Calculated properties

Q: What does DFT (r2SCAN) give for NbZrN [P3m1]?
A: The V/N is 14.9 Å³/atom.

Task: estimate the non-SCC DFTB (tight binding) result for c-BN (-2% uniaxial strain along [110]).
Answer: V/N 6.2 Å³/atom
Experiment gives unstrained BN (F-43m) a volume of 5.91 Å³/atom (diffraction).